compound & space group & case & functional & remark & result & experiment \\
\hline
cryolite-type Na3LuF6 & - & - & r²SCAN & - & average electron effective mass 0.56 m_0 & - \\
orthorhombic TmCr6Sn6 & Cmmm & - & PBE & - & ΔEf 0.06 eV per atom & - \\
BiSbS3 & - & nanosheet & LDA & doubtful: it includes the strain energy of another functional's geometry & ΔEf -0.36 eV per atom & - \\
orthorhombic CoAg2Cu & Pmm2 & at 3 GPa & r²SCAN & - & net spin moment 0.47 μB per atom & - \\
gamma-TiAl & - & (100)-plane biaxial strain: +2.4%, cell clamped out of plane & PBEsol & - & wavenumber of the lowest-lying optical phonon at the Brillouin zone centre (negative if imaginary) 248.5 cm^-1 & - \\
SrFeCO2 & P4/mmm & - & CHGNet 0.3.0 (machine-learned potential) & - & atomic volume 12.1 Å³ per atom & - \\
monoclinic SiGe5P8 & Pm & - & PET-OMat-S (machine-learned potential) & - & atomic volume 23.3 Å³ per atom & - \\
cubic PdHf2 & Fm-3m & using the PdAl2 cell parameters & rev-vdW-DF2 & - & N(E) within ~0.2 eV of EF 1.159 states/eV per atom; mean Fermi speed 4.171 10⁵ m/s & - \\
monoclinic TaNb3Se8 & P2/m & +1.5% (100) biaxial strain & SevenNet-l3i5 (machine-learned potential) & - & atomic volume 22.8 Å³ per atom & - \\
tetragonal BaSnO2Cl2 & P4mm & - & PBE & doubtful & N(E) within ~0.2 eV of EF 0.094 states/eV per atom & - \\
orthorhombic Pb2TiSnO6 & Pmm2 & - & MACE-MPA-0 (machine-learned potential) & - & atomic volume 13.7 Å³ per atom & - \\
monoclinic Pb5SnSe6 & P2/m & +1.6% (010) biaxial strain & GFN1-xTB (tight binding) & - & atomic volume 25.8 Å³ per atom & - \\
hexagonal W3MoS8 & P-6m2 & -3% (0001) biaxial strain & GFN1-xTB (tight binding) & - & calculated minimum direct band gap 1.510 eV & Mo0.25W0.75S2 (alloy, P63/mmc): optical gap = 1.9 eV (1 layer, reflectance contrast at room temperature) \\
monoclinic Ge4S5Se3 & Cm & - & PBE & - & calculated band-gap energy 0.00 eV & - \\
tetragonal ScTaO4 & I-4m2 & - & LDA & - & average electron effective mass 0.48 m_0 & - \\
rhombohedral CdZn4S5 & R3m & - & PBEsol & - & a-axis lattice constant 3.841 angstrom; unit cell dimension c 47.58 angstrom; calculated density 4.377 g/cm3; mean nearest-neighbour (NN) spacing 2.335 angstrom; minimum first-shell distance around Zn 2.311 angstrom; longest center-to-vertex distance in the Zn coordination polyhedron 2.342 angstrom & - \\
tetragonal CsLiCuF4 & P4/mmm & - & PBE & - & net spin moment 0.14 μB per atom & - \\
TlLi2CuS2 & P-6m2 & - & r²SCAN & - & N(E) within ~0.2 eV of EF 0.126 states/eV per atom & - \\
Cr2IBr5 & - & sheet, +2% biaxial strain in its plane & HSEsol & - & net spin moment 0.75 μB per atom & - \\
NaBiHf2O6 & Fm-3m & - & PBEsol & - & atomic volume 13.4 Å³ per atom & - \\
hexagonal Nd8CoGa3 & P6_3mc & - & PBE & - & a-axis lattice constant 10.44 angstrom; unit cell dimension c 7.090 angstrom & - \\
D022 MoAl3 & - & - & PBEsol & - & N(E) within ~0.2 eV of EF 0.758 states/eV per atom; mean Fermi speed 3.122 10⁵ m/s; stiffness matrix element C11 165.8 GPa; stiffness matrix element C12 189.2 GPa; stiffness matrix element C13 84.34 GPa; stiffness matrix element C33 268.9 GPa & - \\
tetragonal YBaCuFeO5 & P4mm & +1.2% (001) biaxial strain & PBEsol & - & ε⊥ (normal to the (001) plane) -1.286 % & - \\
Pb3VMnO8 & R3m & - & SCAN & doubtful: it includes the strain energy of another functional's geometry & ΔEf -1.78 eV per atom & - \\